DFT results

* Ag$_3$Sn in P6$_3$/mmc, No. 194: MACE-MPA-0 (machine-learned potential) mean atomic volume 20 A^3/atom [experiment: Ag3Sn (Pmmn): volume = 18.49 Å³/atom (diffraction)]
* ordered Hg$_{0.25}$Cd$_{0.75}$S in R3m, No. 160: PET-OMat-S (machine-learned potential) Hill shear modulus 17.74 GPa, E$_{Hill}$ 47.83 GPa, elastic stiffness c11 82.15 GPa, elastic stiffness c12 40.36 GPa, elastic stiffness c13 35.12 GPa, elastic stiffness c33 86.38 GPa
* BaSbO3 in C2/m: HSE06 hybrid DFT (remark: doubtful) directionally averaged hole effective mass (harmonic mean) 0.592 mₑ
* wurtzite-stannite Ag$_2$HgSnSe$_4$: SevenNet-0 (machine-learned potential) mean atomic volume 29 A^3/atom [experiment: volume = 27.13 Å³/atom (diffraction)]
* Sc$_3$Ga in P6$_3$/mmc, No. 194: DFT (PBEsol) heat of formation -0.4 eV atom⁻¹
* ordered Sb$_2$S$_{0.5}$Se$_{2.5}$ in C2/m, No. 12: r2SCAN meta-GGA heat of formation -0.2 eV atom⁻¹
* GdMn$_2$Si$_2$ in I4/mmm, No. 139, (001) in-plane biaxial strain of -0.8%: DFT (PBEsol) relative change in the (001) interplanar spacing 0.654 %
* Co$_4$Rh in I4/m, No. 87: DFT (PBEsol) magnetization M 1.5 μB/atom
* TiTaCoSi2 in I-4m2: r2SCAN meta-GGA (remark: doubtful) heat of formation -0.2 eV atom⁻¹
* WCr$_2$PtC in P4/mmm, No. 123, +1% (001) biaxial strain, out-of-plane dimension fixed: r2SCAN+rVV10 calculated E$_g$ 0.0 eV
* NbCu$_2$ in P6/mmm, No. 191: MACE-MPA-0 (machine-learned potential) Hill shear modulus 59.83 GPa, E$_{Hill}$ 161.7 GPa, elastic stiffness c11 294.4 GPa, elastic stiffness c12 119.5 GPa, elastic stiffness c13 128.1 GPa, elastic stiffness c33 289.3 GPa
* Au$_6$In$_2$Sn in C2/m, No. 12: PET-MAD-S 1.6 (machine-learned potential) mean atomic volume 20 A^3/atom